Calculated properties

formula, space group, system, method, remark, result, experimental value
Si9Sn, #160, -, DFT (PBE), -, lattice constant a 3.941 Å; c-axis length 48.53 Å; volumetric mass density 2.835 g cm⁻³; mean nearest-neighbour (NN) spacing 2.384 Å; min. Si–1NN distance 2.350 Å; distance from Si to its farthest first-shell neighbor 2.613 Å, -
Fe2Ni3PdPt2, #25, -, PET-OMat-S (machine-learned potential), without LO-TO splitting, highest optical phonon frequency at Γ 244 1/cm, -
NiAs-type MoN, #194, +1.5% (11-20) biaxial strain, DFT (PBEsol), -, N(E) within ~0.2 eV of E_F 0.491 states/eV per atom; mean carrier speed at the Fermi energy 6.743 10⁵ m/s; strain energy 10.44 meV per atom; mean in-plane stress σ_∥ (positive = tensile) 11.36 GPa, -
As2CdO6, #162, +1% (0001) biaxial strain, DFT (PBEsol), -, wavenumber of the lowest-lying optical phonon at the Brillouin zone centre (negative if imaginary) 130.0 1/cm; average high-frequency dielectric constant 4.270; long-wavelength index of refraction (isotropic average) 2.066; birefringence (n_e − n_o) -0.176, -
YGaN2, P3m1, +2.4% biaxial strain in the (0001) plane, DFT (PBEsol), -, wavenumber of the lowest-lying optical phonon at the Brillouin zone centre (negative if imaginary) 128.1 1/cm, -
AuIn4, #68, +1% (010) biaxial strain, r2SCAN meta-GGA, -, theoretical band gap 0.00 eV, -
BrCl3Zn2, #156, -, PBE+D4, -, volume per atom 22.4 Å3/atom, -
CdCe2HgO6, #155, -, DFT (PBEsol), -, volume per atom 15.1 Å3/atom, -
AsGa3Sb2, #119, -, DFT (PBEsol), -, volume per atom 26.7 Å3/atom, -
Ba3BiNaO6, #167, -2% [1-100] uniaxial strain, DFT-LDA, -, volume per atom 16.6 Å3/atom, -
NbSiCSn, P3m1, -, DFT (PBE), -, DOS at the Fermi level 0.993 states/eV per atom, -
HfO4Si, #166, -, LAK, -, hole conductivity effective mass (directional harmonic mean) 0.980 m0, -
CdGe2I6, #164, -, DFT-LDA, -, theoretical band gap 1.67 eV, -
Au2Pb, Fd-3m, -, DFT (PBEsol), -, volume per atom 20.9 Å3/atom, volume = 20.75 Å³/atom (diffraction)
Al2CTe, #160, +3% [1-100]/[0001] shear strain, PET-OMat-S (machine-learned potential), -, wavenumber of the lowest-lying optical phonon at the Brillouin zone centre (negative if imaginary) 107.4 1/cm, -
FeMnSSe, #160, +1.2% (10-10) biaxial strain, vdW-DF, -, magnetic moment per atom 1.25 μB/atom, -
HfPtS4, #10, -0.8% (001) biaxial strain, optB88-vdW, -, hole conductivity effective mass (directional harmonic mean) 0.600 m0; strain energy 0.919 meV per atom; mean in-plane stress σ_∥ (positive = tensile) -0.922 GPa, -
trigonal FOY, -, +1.2% (0001) biaxial strain, PET-MAD-S 1.6 (machine-learned potential), -, volume per atom 13.3 Å3/atom, unstrained FOY (R-3m): volume = 13.10 Å³/atom (diffraction)
AgAl5Cu4, #12, +2.4% [010] uniaxial strain, DFT (PBEsol), -, N(E) within ~0.2 eV of E_F 0.214 states/eV per atom, -
AlSb, F-43m, -, DFT (PBE), doubtful, electron effective mass 0.17 m0, electron mass = 0.39 m_e (300 K)
Sb2Se2Te, -, freestanding sheet, DFT-LDA, -, VBM depth below vacuum 5.61 eV, -
CrNaP2S7, #5, -, HSE06 hybrid DFT, -, magnetic moment per atom 0.27 μB/atom, -
CdMn, #221, -, DFT-LDA, not the ground state, N(E) within ~0.2 eV of E_F 0.993 states/eV per atom; mean carrier speed at the Fermi energy 3.370 10⁵ m/s; electron spin polarization in an energy window around E_F -63.56 %; max. atomic spin moment m_s 3.627 μB, -
CCrNTi, #8, +1.2% [010] uniaxial strain, DFT (PBE), -, N(E) within ~0.4 eV of E_F 0.314 states/eV per atom; max. atomic spin moment m_s 1.943 μB; strain energy 1.847 meV per atom; uniaxial stress (tension positive) 5.441 GPa, -